Simulation summary

Formula	Space group	measured	Method	Remark	ΔE_f [eV atom⁻¹]
MoPt	Pmma	-	LAK	-	-0.31
CaTa2O6	Pnma	-	r²SCAN0	-	-3.33
Heusler Mn2VAl	Fm-3m, #225	-	GGA-PBE	-	-0.30
Zr2Ag	I4/mmm, #139	-	PET-MAD (a learned potential that was trained on r²SCAN), at its own relaxed structure and not DFT's	-	-0.10
alpha-K2Hg3Sn2S8	-	-	r²SCAN	-	-0.65
Ba2YCu4O8	Cmmm	-	SCAN	-	-1.93
KV4O10	Cmcm, #63	-	BLYP	it relaxed far from the starting structure	-2.50
A15 Cr3Ga	-	formation enthalpy = -47.1 kJ/mol, or -0.122 eV per atom (give or take 0.019, by high-temperature direct synthesis calorimetry)	PET-OMat (a learned potential that was trained on PBE), at its own relaxed structure and not DFT's	-	0.02
LiBO2	P2_1/c, #14	formation enthalpy = -1019.2 kJ/mol (298.15 K)	optB86b-vdW	-	-2.50
Na2Ti3O7	P21/m	formation enthalpy = -3489.5 kJ/mol, or -3.0138 eV/atom (298 K)	HSE06+D3	-	-2.92
tetragonal CsAuI3 perovskite	I4/mmm	-	r²SCAN+rVV10, corrected for spin-orbit coupling	-	-0.80
NbF5	C2/m, #12	formation enthalpy = -1814 kJ/mol (at 298 K, by fluorine combustion calorimetry)	PET-MAD (a learned potential that was trained on r²SCAN), at its own relaxed structure and not DFT's	-	-3.33
Cs2ZnGe3S8	P2_1/c, #14	-	MS2	it relaxed far from the starting structure	-0.82
L12 ScRh3	-	formation enthalpy = -206.8 kJ/mol, or -0.5358 eV/atom (powder, direct synthesis calorimetry)	PBE0	-	-0.78
pyrochlore AgSbO3	-	-	r²SCANh	-	-1.16
Ba2YInSe5	Cmc2_1, #36	-	r²SCAN+D3	-	-1.95